{"compound": "tetragonal FrInO2", "space_group": "No. 122", "system": "-2% uniaxial strain along [100]", "method": "PBEsol", "minimum optical phonon frequency ω_min at the Γ point (imaginary modes negative) [cm-1]": 56.68, "mean high-frequency relative permittivity": 4.200, "mean long-wavelength refractive index": 2.049}
{"compound": "MnFe2Pt", "space_group": "I4/mmm", "method": "OFR2", "remark": "not the ground state", "mean density of states in a window of roughly ±0.2 eV centred on E_F [states/eV per atom]": 0.740, "mean Fermi speed [10⁵ m/s]": 3.893, "spin polarisation of the electronic states near the Fermi level [%]": -21.93, "max. atomic spin moment m_s [μB]": 3.298}
{"compound": "4H-Ge", "space_group": "No. 194", "system": "-0.8% uniaxial strain along [11-20]", "method": "PET-OMat-S (machine-learned potential)", "remark": "without LO-TO splitting", "highest phonon wavenumber at q = 0 (without LO–TO splitting) [cm-1]": 280, "observed": "unstrained Ge (diamond, Fd-3m): highest zone-centre phonon 300.7 cm⁻¹ (single crystal, 298 K, Raman scattering)"}
{"compound": "orthorhombic ordered AlAs0.4Sb0.6", "space_group": "No. 44", "method": "PET-OMat-S (machine-learned potential)", "shear modulus (VRH average) [GPa]": 31.92, "modulus of elasticity (Hill average) [GPa]": 80.23, "VRH Poisson's ratio": 0.257, "empirical-model Hv [GPa]": 4.820, "polycrystalline longitudinal elastic wave velocity v_l [km/s]": 4.973, "transverse elastic wave velocity in the polycrystal [km/s]": 2.845}
{"compound": "cubic Mg2Sc6N", "space_group": "No. 225", "method": "MACE-MPA-0 (machine-learned potential)", "ΔE_f [eV atom⁻¹]": -0.4}
{"compound": "LiBaOH", "space_group": "P4/nmm", "method": "r²SCAN", "remark": "doubtful", "hole effective mass (harmonic mean over directions) [m_0]": 0.981}
{"compound": "hexagonal InGaAlP3", "space_group": "No. 186", "method": "PET-MAD-S 1.6 (machine-learned potential)", "ΔE_f [eV atom⁻¹]": -0.5}
{"compound": "monoclinic Tl2PdHgCl6", "space_group": "No. 12", "method": "r²SCAN", "ΔE_f [eV atom⁻¹]": -0.9}
{"compound": "tetragonal B2CS", "space_group": "No. 122", "method": "LDA", "hole effective mass (harmonic mean over directions) [m_0]": 0.337}
{"compound": "half-Heusler AuCaBi", "method": "r²SCAN", "remark": "without LO-TO splitting", "highest phonon wavenumber at q = 0 (without LO–TO splitting) [cm-1]": 176}
{"compound": "trigonal LiHgBiF6", "space_group": "No. 143", "method": "PBEsol", "V/N [Å³ per atom]": 12}
{"compound": "orthorhombic V4WRu", "space_group": "No. 65", "method": "MS-PBEl", "calculated energy gap [eV]": 0.0}
{"compound": "In5Ga3P8", "space_group": "R3m", "method": "PET-OMAD-S (machine-learned potential)", "V/N [Å³ per atom]": 23}
{"compound": "tetragonal Cd2SiGeP4", "space_group": "No. 82", "method": "PBEsol", "ΔE_f [eV atom⁻¹]": -0.1}
{"compound": "tetragonal Ir3PtCu4", "space_group": "No. 123", "method": "PET-OMAD-S (machine-learned potential)", "single-crystal elastic constant C44 [GPa]": 96.63, "VRH Poisson's ratio": 0.341, "polycrystalline longitudinal elastic wave velocity v_l [km/s]": 4.494, "transverse elastic wave velocity in the polycrystal [km/s]": 2.210, "Debye temperature derived from elastic moduli [K]": 314.7}
{"compound": "InGa6P7", "space_group": "I-4m2", "method": "r²SCAN", "minimum optical phonon frequency ω_min at the Γ point (imaginary modes negative) [cm-1]": 56.35, "Tr(κ_L)/3 at room temperature [W/(m K)]": 48.89, "phonon thermal conductivity perpendicular to the c-axis at room temperature [W/(m K)]": 58.72, "mean κ_lat of the monoisotopic crystal at room temperature [W/(m K)]": 51.72}
{"compound": "TaWPd2", "space_group": "P4mm", "method": "HSE06", "calculated energy gap [eV]": 0.0}
{"compound": "cubic CrGa4", "space_group": "No. 229", "method": "HISS", "calculated energy gap [eV]": 0.0}
{"compound": "trigonal TiTa3C2", "space_group": "No. 156", "method": "mBEEF", "calculated energy gap [eV]": 0.0}
{"compound": "rhombohedral BiFeO3", "space_group": "R3c", "system": "-0.5% uniaxial strain along [0001]", "method": "TM", "max. atomic spin moment m_s [μB]": 3.761, "strain energy E_s [meV atom⁻¹]": 0.191, "applied uniaxial stress (σ > 0 for tension) [GPa]": -0.685, "observed": "BiFeO3 (R3c): ordered moment 3.9 μB (for Fe, give or take 0.2, including the spin that spreads onto neighbouring oxygen, at 5 K, by inelastic neutron scattering, on a single crystal)"}
{"compound": "trigonal MoCdInF6", "space_group": "No. 149", "method": "evGW0@r²SCAN", "calculated energy gap [eV]": 4.3}
{"compound": "Rb2BaSnI6", "space_group": "R3", "method": "r²SCAN+SOC", "V/N [Å³ per atom]": 51}
{"compound": "MgAl2O4", "space_group": "Cmcm", "system": "+2.25% uniaxial strain along [100]", "method": "HSE06+BSE", "refractive index at 589 nm including excitonic effects": 1.813, "observed": "unstrained MgAl2O4 (spinel, Fd-3m): refractive index 1.718 (at 589 nm, red gem spinel)"}
{"compound": "rhombohedral CsRb2TlCl6", "space_group": "No. 146", "method": "WC", "ΔE_f [eV atom⁻¹]": -1.8}
{"compound": "rhombohedral Pd2NiGe4", "space_group": "No. 166", "method": "PBEsol", "single-crystal elastic constant C33 [GPa]": 232.8, "single-crystal elastic constant C44 [GPa]": 47.08, "VRH Poisson's ratio": 0.371, "polycrystalline longitudinal elastic wave velocity v_l [km/s]": 4.648, "transverse elastic wave velocity in the polycrystal [km/s]": 2.102, "Debye temperature derived from elastic moduli [K]": 279.0}
{"compound": "trigonal ZrMn2O6", "space_group": "No. 162", "system": "at 10 GPa", "method": "PBEsol+DMFT", "remark": "not the ground state", "maximum long-time d-shell magnetic moment in the paramagnetic phase [μB]": 2.888, "instantaneous d-shell moment (maximum over sites) [μB]": 3.092}
{"compound": "monoclinic In4AlSb3P2", "space_group": "No. 8", "method": "r²SCAN", "ΔE_f [eV atom⁻¹]": -0.3}
{"compound": "triclinic CaMg3Bi2N6", "space_group": "No. 1", "method": "r²SCAN+D3(BJ)-ATM", "ΔE_f [eV atom⁻¹]": -0.3}
{"compound": "tetragonal Cs2MgBr4", "space_group": "No. 139", "method": "r²SCAN", "total (electronic + ionic) dielectric constant": 7}
{"compound": "CdTiWO6", "space_group": "P312", "method": "mTASK", "m_e* [m_0]": 1.48}
{"compound": "trigonal Y3PTe2", "space_group": "No. 164", "method": "HSE06", "calculated energy gap [eV]": 0.0}
{"compound": "Al7In", "space_group": "Fm-3m", "method": "PBEsol", "V/N [Å³ per atom]": 17}